Computed values

Cu2ZnGeSe4 (space group I-4, #82) by HSE06 -> computed least direct gap 1.05 eV; vs experiment: band gap = 1.38 eV (powder, diffuse reflectance)
Li2Pb2Te3 (space group R-3m, #166) by HSE06 -> computed least direct gap 1.71 eV
RbSb2F11 (space group P-1, #2) by HSE06 -> computed least direct gap 6.97 eV
K2NaH3 (space group P-3m1, #164) by HSE06 -> computed least direct gap 4.61 eV
Sr2PbSe3 (space group Immm) by HSE06 -> computed least direct gap 2.61 eV, computed band gap with spin-orbit coupling 2.10 eV
KB3O5 (space group Cm, #8) by r2SCAN+rVV10 -> computed least direct gap 5.13 eV
2H-AlN by HSE06 -> computed least direct gap 5.62 eV; vs experiment: band gap = 6.28 eV (wurtzite, 300 K)
LiAl(CN2)2 (space group C2/m, #12) by HSE06 -> computed least direct gap 5.05 eV
BaUO2F4 (space group I-4, #82) by HSE06 -> computed least direct gap 4.97 eV
Mn3SnTe4 (space group R-3m, #166) by HSE06 -> computed least direct gap 1.36 eV
Ca2HfNF5 (space group Imm2) by HSE06 -> computed least direct gap 4.46 eV
ZnBe2Cl6 (space group Ccce, #68) by HSE06 -> computed least direct gap 6.37 eV
Bi4HgS2I2 (space group C2/m, #12) by r2SCAN+D4 -> computed least direct gap 1.22 eV
Sr2YSbO6 (space group Fm-3m, #225) by HSE06 -> computed least direct gap 5.56 eV, density 5.61 g/cm³, energy above competing phases 49 meV/atom
Li3BiO4 (space group P4_2/mnm, #136) by r2SCAN -> computed least direct gap 2.03 eV
Li2PtH6 (space group Fm-3m, #225) by r2SCANh -> computed least direct gap 5.62 eV, density 4.79 g/cm³
K2SeBr6 (space group P4/mnc, #128) by HSE06 -> computed least direct gap 2.83 eV
KCaCl3 (space group R3m, #160) by HSE06 -> computed least direct gap 6.40 eV, density 1.95 g/cm³, energy above competing phases 44 meV/atom; vs experiment: KCaCl3 (chlorocalcite (orthorhombic), Pnma): density = 2.16 g/cm³
SrSn2Cl6 (space group P-62m, #189) by HSE06 -> computed least direct gap 3.43 eV
ScTiTaO6 (space group P4_2nm, #102) by HSE06 -> computed least direct gap 4.02 eV, computed band gap with spin-orbit coupling 3.91 eV
La2GeI2 (space group R-3m, #166) by HSE06 -> computed least direct gap 0.73 eV
Na2SnP2 (space group Cmc2_1, #36) by HSE06 -> computed least direct gap 0.92 eV
Ga4AlSbP4 (space group Cm, #8) by HSE06 -> computed least direct gap 1.58 eV, density 4.18 g/cm³, energy above competing phases 40 meV/atom
HfSb2Se5 (space group P-3m1, #164) by r2SCAN+D4 -> computed least direct gap 0.72 eV